Computed values

CuCr2Se4 (Fd-3m) | PBEsol | density of states within about 0.4 eV of the Fermi energy: 0.333 states/eV per atom | near-E<sub>F</sub> spin polarization: 65.74 % | largest local magnetic moment (spin contribution): 2.760 μB [experiment: ordered moment 2.81 μB (for Cr, neutron diffraction)]
CuLuNBr (No. 156) | PBEsol | mass density: 7.795 g/cc | ⟨d<sub>NN</sub>⟩: 2.120 Å | a-axis lattice constant: 3.615 Å | lattice constant c: 6.257 Å | ⟨d<sub>NN</sub>⟩ (Br site, 3-fold coordination): 2.631 Å
Bi5Sb3 (R3m), -1.6% uniaxial strain along [11-20] | r2SCAN | a-axis lattice constant: 8.939 Å | lattice constant c: 12.22 Å | mass density: 8.398 g/cc | ⟨d<sub>NN</sub>⟩: 2.994 Å | distance from antimony to the closest atom in its first coordination shell: 2.985 Å | longest Sb–neighbour distance in the first coordination sphere: 3.007 Å
ordered Ta<sub>0.5</sub>Nb<sub>0.5</sub>AsP (No. 8), +3% axial strain in the [001] direction | PBEsol | a-axis lattice constant: 9.044 Å | length of lattice vector b: 3.276 Å | lattice constant c: 13.79 Å | mass density: 7.957 g/cc | ⟨d<sub>NN</sub>⟩: 2.524 Å | distance from niobium to the closest atom in its first coordination shell: 2.592 Å
gamma-Sn<sub>3</sub>N<sub>4</sub> | GLLB-SC | calculated band gap: 1.02 eV [experiment: band gap 1.6 eV (powder, soft X-ray absorption and emission spectroscopy)]
Ag<sub>2</sub>CO<sub>3</sub> (No. 2) | PBE | volume: 14.7 Å³/atom [experiment: Ag2CO3 (P21/m): volume 12.57 Å³/atom (diffraction)]
ordered Rb<sub>0.75</sub>Na<sub>0.25</sub>MgF<sub>3</sub> (No. 229), +1.5% biaxial strain parallel to (111) | PET-OMat-S (machine-learned potential) | E<sub>strain</sub>: 2.536 meV/atom | average in-plane stress (σ<sub>xx</sub> + σ<sub>yy</sub>)/2 (tensile > 0): 1.948 GPa
Al<sub>2</sub>InP<sub>2</sub>As (No. 44), in the unit cell of GaAl<sub>2</sub>P<sub>2</sub>As | PBE (remark: doubtful) | m<sub>h</sub>* (harmonic average over directions): 0.531 m_0
YNi2Ge2 (I4/mmm) | PBEsol | mass density: 7.475 g/cc | ⟨d<sub>NN</sub>⟩: 2.481 Å | a-axis lattice constant: 4.016 Å | lattice constant c: 9.686 Å | ⟨d<sub>NN</sub>⟩ (Ge site, 5-fold coordination): 2.360 Å [experiment: a = 4.043, c = 9.763 Å (CeAl2Ga2 type)]
ScYO<sub>3</sub> (No. 167) | WC | calculated band gap: 3.71 eV [experiment: ScYO3 (amorphous): band gap 6.0 eV (film)]
Zr<sub>2</sub>ScC<sub>3</sub> (No. 139), +3% biaxial strain parallel to (110) | LDA | a-axis lattice constant: 3.292 Å | lattice constant c: 14.25 Å | mass density: 5.668 g/cc | ⟨d<sub>NN</sub>⟩: 2.278 Å | distance from zirconium to the closest atom in its first coordination shell: 2.278 Å | longest Zr–neighbour distance in the first coordination sphere: 2.377 Å
ordered AgIn<sub>0.5</sub>Ga<sub>0.5</sub>S<sub>2</sub> (No. 82) | HSE06@PBE | calculated band gap: 1.66 eV
SnGaN<sub>2</sub> (No. 166), at p = 7.5 GPa | LDA+SOC | density of states within about 0.2 eV of the Fermi energy: 0.210 states/eV per atom | mean Fermi velocity ⟨v<sub>F</sub>⟩: 8.628 10⁵ m/s
ordered Ta<sub>0.5</sub>Nb<sub>0.5</sub>P (No. 44), +2.4% biaxial strain parallel to (010) | HSE03 | calculated band gap: 0.00 eV
Ni5Ge2Al3 (P4/mmm) | PET-OMat-S (machine-learned potential) (remark: without LO-TO splitting) | highest-frequency Γ mode without LO–TO splitting: 356 1/cm
ordered Hf<sub>0.25</sub>Ti<sub>0.25</sub>Zr<sub>0.5</sub>O<sub>2</sub> (No. 2), +3% biaxial strain parallel to (001) | MS2 | calculated minimum direct band gap: 2.744 eV
Ag3Cu3Sn2 (P-6m2) | LDA | density of states within about 0.2 eV of the Fermi energy: 0.268 states/eV per atom
Mg<sub>6</sub>S<sub>3</sub>Te<sub>2</sub>Se (No. 157), +1% biaxial strain parallel to (0001) | LDA | E<sub>strain</sub>: 1.188 meV/atom | average in-plane stress (σ<sub>xx</sub> + σ<sub>yy</sub>)/2 (tensile > 0): 0.746 GPa
ordered HfTa<sub>0.5</sub>Nb<sub>0.5</sub>C<sub>2</sub> (No. 74), Imma chemical order, 46% hetero-pairs | PBEsol (remark: doubtful: it includes the strain energy of another functional's geometry) | E<sub>f</sub>: -0.91 eV/atom
ordered Ga<sub>0.5</sub>In<sub>0.5</sub>P (No. 46) | PBEsol | mass density: 4.511 g/cc | ⟨d<sub>NN</sub>⟩: 2.406 Å | a-axis lattice constant: 8.006 Å | length of lattice vector b: 8.019 Å | lattice constant c: 11.31 Å | ⟨d<sub>NN</sub>⟩ (In site, 4-fold coordination): 2.514 Å
Pd<sub>3</sub>P<sub>2</sub>S<sub>8</sub> (No. 164), -1% biaxial strain parallel to (0001) | PBE+D3(BJ) | average electron effective mass: 1.06 m_0
HfZr3C4 (P4/mmm), +1% biaxial strain in the (001) plane, other dimensions held | PBE | density of states within about 0.2 eV of the Fermi energy: 0.147 states/eV per atom
Bi<sub>2</sub>CoO<sub>4</sub> (No. 135) | PBE+U | largest local magnetic moment (spin contribution): 2.710 μB
Al<sub>8</sub>Co<sub>2</sub>ZnCa (No. 65) | PBE | calculated band gap: 0.00 eV